Computed values

* Mn5Fe2Ni7 [P4/mmm], +3.6% biaxial strain in the (001) plane: DFT-HSE06 net magnetization 2.39 μ_B/atom
* La4ZnCd2HgSi4 [C2], external pressure of 1.5 GPa: DFT-r2SCAN computed Eg 0.00 eV
* HfCuIr2Co2Al2 [P-4m2]: MACE-MPA-0 (machine-learned potential) lowest ω_opt(Γ) (< 0 if imaginary) 84.77 cm^-1
* InMn4NiSe8 [F-43m]: DFT-PBEsol E_f -0.38 eV atom⁻¹
* SrMoCO2 [P4/mmm]: DFT-HSE06 (remark: doubtful) electronic density of states near the Fermi level (within about 0.2 eV) 0.126 states/eV per atom
* Al4CO4 [Cmc21], +6.75% shear strain between [010] and [100]: DFT-HSE06 computed Eg^dir 5.179 eV, median of the energy distribution of optical transitions 10.86 eV, ΔE vs. the undeformed cell 11.91 meV per atom, shear stress σs 4.521 GPa
* CaCd2SSe2 [Imm2]: HISS+SOC electron effective mass 0.20 m0
* BaPd2AsSb [I4/mmm], +6.75% shear, axes [001] and [110]: DFT-r2SCAN electronic density of states near the Fermi level (within about 0.2 eV) 0.398 states/eV per atom, ΔE vs. the undeformed cell 13.68 meV per atom, shear stress σs 2.794 GPa
* Pd3RhNi [Cm]: DFT-PBEsol net magnetization 0.47 μ_B/atom
* LaIr2SnSi [I4mm]: DFT-PBEsol electronic density of states near the Fermi level (within about 0.2 eV) 0.366 states/eV per atom, G_Hill 81.49 GPa, polycrystalline Young's modulus (Hill) 204.3 GPa, elastic tensor component C11 249.2 GPa, elastic tensor component C12 114.1 GPa, elastic tensor component C13 88.95 GPa
* LaGd2SnO [P4/mmm]: DFT-PBEsol (remark: not the ground state) net magnetization 2.84 μ_B/atom
* CrNi3 [Pmmm], +1.5% biaxial strain parallel to (001), zero out-of-plane strain: DFT (LDA) electronic density of states near the Fermi level (within about 0.2 eV) 1.278 states/eV per atom, average electron speed at the Fermi level 2.516 10⁵ m/s, maximum local spin moment 0.001 μ_B, ΔE vs. the undeformed cell 9.208 meV per atom, mean in-plane normal stress in the tension-positive convention 9.489 GPa
* BaCu2O2 [I41/amd], ε_biax = -1.5% in the (110) plane: HSEsol computed Eg 2.46 eV
* ScAl3S4F4 [P3m1]: HSE06+D3 electron effective mass 0.84 m0
* cubic perovskite LaAlO3: DFT-r2SCAN E_f -3.68 eV atom⁻¹; vs experiment: La2Al2O6 (R-3c): formation enthalpy -3588 kJ/mol (298 K)
* HgIn2Se4 [I-4]: PBEsol+D3 V/N 27.3 Å³/atom; vs experiment: volume 28.00 Å³/atom (diffraction)
* KSc2NbO6 [R3]: LAK (remark: doubtful: it includes the strain energy of another functional's geometry) E_f -3.23 eV atom⁻¹
* Ti3Te [Pm-3n]: DFT-r2SCAN a-axis lattice constant 5.180 angstrom, ρ 6.479 g cm⁻³, mean distance to the closest neighbouring atom 2.667 angstrom, minimum first-shell coordination distance d_min of Te 2.896 angstrom, largest Te–ligand distance in the first coordination shell 2.896 angstrom
* Zr4CoRh5Sn4 [Pm]: PET-OMat-S (machine-learned potential) E_f -0.73 eV atom⁻¹
* Hf2N2Se [Immm]: optB86b-vdW V/N 17.4 Å³/atom
* Ag2In4BiSbS4 [C222]: DFT-PBEsol lowest ω_opt(Γ) (< 0 if imaginary) 23.20 cm^-1
* Sb2Ga2S5Se [C2]: DFT-PBEsol V/N 24.3 Å³/atom
* Ti2RuNi2Si5 [P4/mmm]: PET-OMat-S (machine-learned potential) G_Hill 27.10 GPa, polycrystalline Young's modulus (Hill) 77.03 GPa, elastic tensor component C11 214.1 GPa, elastic tensor component C12 114.0 GPa, elastic tensor component C13 148.0 GPa, elastic tensor component C33 226.4 GPa
* SrCaCu2As2 [P-3m1], ε = +1.5% along [0001], all other strain components zero: DFT-r2SCAN mean distance to the closest neighbouring atom 2.685 angstrom, minimum first-shell coordination distance d_min of Ca 3.129 angstrom, largest Ca–ligand distance in the first coordination shell 3.149 angstrom